We ran rVV10 on ordered Ta0.5Nb0.5S2 in P-6m2 ((0001) biaxial strain, ε_∥ = +2.4%, ε_⊥ = 0) and found that its density of states N(E) averaged over approximately E_F ± 0.2 eV is 0.938 states/eV per atom, its strain energy per atom is 16.68 meV per atom and its half-trace of the in-plane stress tensor (compression negative) is 5.230 GPa.

As measured, unstrained Ni3Fe (Pm-3m) has a volume of 11.14 Å³/atom (diffraction). We ran DFT-PBEsol on Ni3Fe in R-3m (-2% uniaxial strain along [11-20]) and found that its volume is 10.5 Å3/atom.

We ran DFT-PBEsol on Cd3Cu3P4 in P-43m and found that its volume is 18.3 Å3/atom.

We ran PBE+U on Fe2O9Ta2Zn2 in C2 and found that its calculated lowest unoccupied minus highest occupied band energy on the Brillouin-zone sampling grid (can exceed the band gap, 0 if smaller than 0.1 eV) is 2.29 eV.

When S2W in P63/mmc (+2% strain applied along the [11-20] axis) is calculated with PBE+D3(BJ), the strain energy per atom is 4.933 meV per atom and the σ (uniaxial, tension positive) is 4.432 GPa.

When C2Hf3Mo3N4 in P3m1 is calculated with DFT-r2SCAN, the formation energy is -0.79 eV atom⁻¹.

When 1T-PtSe2 (-2% strain applied along the [0001] axis) is calculated with PBE+D3(BJ), the mean transverse normal strain is 0.355 %.

We ran DFT-r2SCAN on L12 Al3Sc in Pm-3m (under 12 GPa pressure) and found that its density of states N(E) averaged over approximately E_F ± 0.2 eV is 0.263 states/eV per atom and its mean magnitude of the group velocity on the Fermi surface is 8.640 10⁵ m/s.